ZrSPo (space group Pnma) | PET-MAD-S 1.6+D3(BJ) (machine-learned potential) | volume per atom: 28 Å3/atom
Al1 Bi4 In1 Se8 (space group P2/m), -2% strain applied along the [100] axis | CHGNet 0.3.0 (machine-learned potential) | energy difference ΔE with respect to the unstrained lattice: 0.657 meV/atom | uniaxial stress σ (positive in tension): -0.366 GPa
MgB4 (space group Pnma), +2.4% biaxial strain in the (100) plane | DFT (PBEsol) | volume per atom: 9 Å3/atom [experimental value: unstrained MgB4 (Pnma): volume = 9.04 Å³/atom (diffraction)]
Hf2CrIr (space group P4/mmm) | r2SCAN+SOC | total magnetic moment per atom: 0.3 Bohr magnetons per atom
C2 Co1 Pu1 (space group Amm2), +2.25% biaxial (001) strain at constant perpendicular cell length | CHGNet 0.3.0 (machine-learned potential) | energy difference ΔE with respect to the unstrained lattice: 11.79 meV/atom | mean in-plane stress (negative in compression): 6.344 GPa
C1 Ga2 Hf6 (space group P4/mmm) | MACE-MPA-0 (machine-learned potential) | volume per atom: 19 Å3/atom
NbCr3Al2C2 (space group P3m1) | RPA@r2SCAN | formation enthalpy: -0.3 eV per atom
Cu2 In1 Ni2 Pd1 (space group P3m1) | SevenNet-l3i5 (machine-learned potential) | softest optical mode frequency at q = 0 (negative if unstable): 75.89 cm^-1
stannite Cu2ZnGeSe4 (space group I-42m), +2% biaxial strain in the (100) plane | DFT (r2SCAN) | calculated VBM–CBM gap: 0.0 eV [experimental value: unstrained Cu2ZnGeSe4 (phase not stated): band gap = 1.63 eV (direct)]
rocksaline MgWN2, ε_biax = +2% in the (0001) plane | MN12-L | me*: 0.45 mₑ
Sc3Nb3Rh4In6 (space group Amm2) | MACE-MPA-0 (machine-learned potential) | softest optical mode frequency at q = 0 (negative if unstable): 26.26 cm^-1
Hg3 Mg3 S4 Te2 (space group P3m1) | DFT (r2SCAN) | formation enthalpy: -0.8 eV per atom
Cd2WNbN4 (space group P-6m2) | PET-OMat-S (machine-learned potential) | volume per atom: 12 Å3/atom
Au1 Ca1 In4 Ir1 Sr1 (space group P1) | r2SCAN+SOC | DOS within ~0.4 eV of EF: 0.436 states/eV per atom
PdNi7Ge4 (space group P-3m1) | DFT (r2SCAN) | formation enthalpy: -0.2 eV per atom
C22H12S2 (space group P21), at 6 GPa | r2SCAN+D3(BJ) | me*: 1.34 mₑ
Mg1 Pb1 S2 (space group I-42d) | DFT (r2SCAN) | reciprocal of the direction-averaged inverse hole effective mass: 0.768 mₑ
Mg2Ge2P3As (space group C2) | SCAN0 | volume per atom: 22 Å3/atom
Cu2 Hg2 S3 Te1 (space group Cm) | SCAN | DOS within ~0.2 eV of EF: 0.520 states/eV per atom
Ni2 Sc7 Te2 (space group Imm2) | PBEsol+DMFT | calculated VBM–CBM gap: 0.0 eV
Al2 Fe2 Ir2 Ti1 Zr1 (space group P-4m2) | PET-OMat-S (machine-learned potential) | volume per atom: 14 Å3/atom
C13H9NSe (space group P212121), under 1 GPa pressure | r2SCAN+D3(BJ) | volume per atom: 10 Å3/atom [experimental value: C13H9NSe (P212121) at ambient pressure: volume = 10.91 Å³/atom (163 K, diffraction)]
Se5 Te1 Tl4 (space group I4/m) | SevenNet-l3i5 (machine-learned potential) | elastic stiffness c44: 8.10 GPa | isotropic Poisson ratio (VRH): 0.308 | polycrystalline P-wave velocity: 2.388 km s⁻¹ | transverse elastic wave velocity in the polycrystal: 1.258 km s⁻¹ | Debye temperature from elastic constants: 135.7 K
C6Br6 (space group P21/c), -1.5% biaxial strain in the (100) plane | N12 | reciprocal of the direction-averaged inverse hole effective mass: 2.416 mₑ
Ba1 Bi2 Pd1 (space group Cmcm) | PET-OMat-S (machine-learned potential) | volume per atom: 32 Å3/atom
In2ScAlO6 (space group C2/m) | CAM-B3LYP | volume per atom: 11 Å3/atom
CaNiO2 (space group P4/mmm) | DFT (PBEsol) | volume per atom: 11 Å3/atom
Ca1 Co1 S6 Sr2 (space group P21/c), ferromagnetic | HSEsol | DOS within ~0.4 eV of EF: 0.395 states/eV per atom | electron spin polarization in an energy window around EF: -50.26 % | largest on-site spin moment: 0.230 μ_B
Au1 Cu1 Y2 (space group Pmc21) | DFT (r2SCAN) | DOS within ~0.2 eV of EF: 0.744 states/eV per atom
I3 In1 Zn1 (space group C2/m) | AK13 | median of the optical transition energies: 6.178 eV
Li2 O6 Si1 Te1 (space group R3) | hybrid DFT (HSE06) | elastic stiffness c13: 9.15 GPa | elastic stiffness c33: 102.0 GPa | elastic stiffness c44: 9.86 GPa | isotropic Poisson ratio (VRH): 0.305
H8NC3Cl (space group P21/c), -1.2% strain applied along the [010] axis | DFT (r2SCAN) | reciprocal of the direction-averaged inverse hole effective mass: 3.474 mₑ